Computed values

## intermetallic Fe₂Al₃ (space group #164), on the lattice of Fe2Ga3
HSE06 results
density of states within about 0.2 eV of the Fermi energy: 0.199 states/eV per atom
spin polarization near the Fermi level: -17.27 %
largest local magnetic moment (spin contribution): 2.628 μ_B

## OsCl₄ (osmium chloride) (space group #65), +1% biaxial strain in the (001) plane
GW (G0W0@r2SCAN) results
calculated band gap: 2.36 eV

## intermetallic TiNi₆Al (space group #25)
PBEsol results
theoretical density: 7.950 g/cm3
average nearest-neighbour interatomic distance: 2.470 Å
a-axis length: 4.040 Å
b: 5.054 Å
unit-cell parameter c: 4.368 Å
average distance from the Ni site to its 12 nearest neighbors: 2.506 Å

## V5AuC2 (space group Immm)
vdW-DF-cx results
density of states within about 0.2 eV of the Fermi energy: 0.699 states/eV per atom

## C12H9NOS2 (space group P21/c), at 2 GPa
r2SCAN+D3(BJ) results
volume per atom: 9.6 Å³/atom
experimental value: C12H9NOS2 (P21/c) at ambient pressure: volume 11.04 Å³/atom (100 K, diffraction)

## intermetallic WCo₄Al₅ (space group #123)
r2SCAN+SOC results
remark: doubtful: the cells may be in different spin or electronic states, so their differences needn't come from the stated change
density of states within about 0.2 eV of the Fermi energy: 0.332 states/eV per atom

## columbite-type SnO₂, -3% biaxial strain in the (100) plane
rigid-ion Morse (force field) results
energy relative to the unstrained structure: 20.83 meV per atom
avg. in-plane stress (+ = tension): -9.702 GPa

## Mn₂Zr₂CSn₂ (space group #139)
SevenNet-l3i5 (machine-learned potential) results
remark: doubtful: the cell is unstable against strain in DFT
elastic constant C44: 22.05 GPa
VRH Poisson's ratio: 0.381
longitudinal sound speed in the polycrystalline material: 4.982 km s⁻¹
transverse wave speed cT in a polycrystalline solid: 2.187 km s⁻¹
Debye temperature (elastic): 284.9 K

## Hg2Zn5S7 (space group I-4m2)
PBEsol results
Debye temperature (elastic): 271.8 K

## PuGe3 (space group Pm-3m)
LDA (VWN) results
remark: not the ground state
density of states within about 0.4 eV of the Fermi energy: 1.391 states/eV per atom
largest local magnetic moment (spin contribution): 4.677 μ_B

## Nb₄TaC₅ (niobium tantalum carbide) (space group #87)
PBEsol results
remark: without LO-TO splitting
highest phonon wavenumber at q = 0 (without LO–TO splitting): 628 cm-1

## ZrCo₃Ge₂Si₂ (space group #6)
PBEsol results
volume per atom: 13.4 Å³/atom

## TlAlPAs (space group Cm)
PBEsol+D3 results
calculated smallest valence-to-conduction band gap at the same k-point: 0.232 eV

## Au₃TaSe₄ (gold tantalum selenide) (space group #111)
PBEsol results
volume per atom: 23.4 Å³/atom

## Mg₂CuF₈ (magnesium copper fluoride) (space group #12)
GAM results
largest local magnetic moment (spin contribution): 0.464 μ_B

## SiF₂O₃S₂ (space group #152)
rev-vdW-DF2 results
volume per atom: 15.6 Å³/atom

## ZrSn₃S₇Te (space group #156), -1.6% uniaxial strain along [1-100]
r2SCAN+rVV10 results
volume per atom: 24.0 Å³/atom

## GdCu2O4 (space group I41/a)
PBEsol results
transverse wave speed cT in a polycrystalline solid: 2.698 km s⁻¹
Debye temperature (elastic): 406.7 K

## HfZrMo₄O₁₆ (hafnium zirconium molybdenum oxide) (space group #5), -0.5% biaxial strain in the (001) plane
HSE06 results
calculated smallest valence-to-conduction band gap at the same k-point: 4.415 eV
median energy of optical transitions: 8.327 eV

## In₂GaPAs₂ (space group #119)
MACE-MPA-0 (machine-learned potential) results
minimum optical phonon frequency ω_min at the Γ point (imaginary modes negative): 65.17 cm-1

## Mg₂AsSb₃ (space group #36)
SevenNet-l3i5 (machine-learned potential) results
volume per atom: 33.5 Å³/atom

## Ca₂Co₃P (calcium cobalt phosphide) (space group #166)
LDA results
total magnetic moment per atom: 0.12 μ_B/atom

## Co₂Si (cobalt silicide) (space group #194)
LAK results
remark: doubtful: it includes the strain energy of another functional's geometry
ΔEf: 0.04 eV/atom
experimental value: Co2Si (Pnma): formation enthalpy -115.9 kJ/mol (298 K)

## VGaF₃ (vanadium gallium fluoride) (space group #221), +1% biaxial strain in the (001) plane
HSE06 results
largest local magnetic moment (spin contribution): 2.418 μ_B
energy relative to the unstrained structure: 1.489 meV per atom
avg. in-plane stress (+ = tension): 1.635 GPa

## CdSbP (space group C2)
r²SCAN results
volume per atom: 26.9 Å³/atom

## CuHgF5 (space group C2/m)
SevenNet-0 (machine-learned potential) results
bulk modulus B0: 38 GPa

## intermetallic RuCo₆Ag₃ (space group #156)
r²SCAN results
calculated band gap: 0.00 eV

## MgCu2SiS4 (space group Pmn21), +0.5% biaxial strain in the (001) plane
r2SCAN0 results
calculated band gap: 4.05 eV
experimental value: unstrained MgCu2SiS4 (orthorhombic, Pmn21): band gap 3.2 eV

## intermetallic Li₂RhGa (space group #216), +1.2% biaxial strain in the (001) plane
MACE-MPA-0 (machine-learned potential) results
remark: without LO-TO splitting
highest phonon wavenumber at q = 0 (without LO–TO splitting): 413 cm-1

## intermetallic Ru₂CuAl₆ (space group #12), C2/m order
rev-vdW-DF2 results
density of states within about 0.4 eV of the Fermi energy: 0.468 states/eV per atom

## Hf₃Ta₂AlC₂ (hafnium tantalum aluminum carbide) (space group #156)
SCAN results
remark: doubtful: it includes the strain energy of another functional's geometry
ΔEf: -0.54 eV/atom

## HfO₃ (hafnium oxide) (space group #63), -0.5% biaxial strain in the (010) plane
HSE06+D3(BJ) results
calculated smallest valence-to-conduction band gap at the same k-point: 5.534 eV
median energy of optical transitions: 12.01 eV